Crystal & Space group & Case & Method & Result & observed \\
\hline
Hf3S8Zr & R-3m & uniaxial [1-100] strain of +1.2% & HSE06+D3 & volume 24 Å³ per atom & - \\
SrLu2HfO6 & R-3 & on the lattice of SrLa2HfO6 & r2SCAN meta-GGA & elastic constant C13 24.02 GPa; elastic constant C33 167.3 GPa; elastic constant C44 43.04 GPa; Poisson's ratio (Hill average) 0.225; longitudinal speed of sound in a polycrystal 4.669 km/s; transverse speed of sound in a polycrystal 2.783 km/s & - \\
NaLi2LuP2 & P-3m1 & - & DFT (PBEsol) & lowest optical phonon at the zone centre (negative if imaginary) 121.7 cm⁻¹; mean electronic relative permittivity 10.97; long-wavelength refractive index (mean over directions) 3.311 & - \\
AgSnZr & P-62m & - & N12 & volume 20 Å³ per atom & - \\
Mg2HfGeO6 & R3 & +1.2% uniaxial strain along [0001] & r2SCAN meta-GGA & hole mass (harmonic mean over directions) 1.615 m_e; energy relative to the unstrained cell 0.939 meV/atom; uniaxial stress, positive in tension 2.718 GPa & - \\
NiO4Zn2 & Imma & (010) in-plane biaxial strain of -1.5% & r2SCAN meta-GGA & energy relative to the unstrained cell 4.675 meV/atom; mean in-plane stress, positive in tension -4.758 GPa & - \\
ilmenite-type calcium stannate & - & +1.5% [0001]/[1-100] shear strain & DD-r2SCANH & computed smallest direct gap 6.321 eV & - \\
L12 ScGa3 & Pm-3m & - & HSE06 hybrid DFT & volume 17 Å³ per atom & volume = 17.17 Å³/atom (diffraction) \\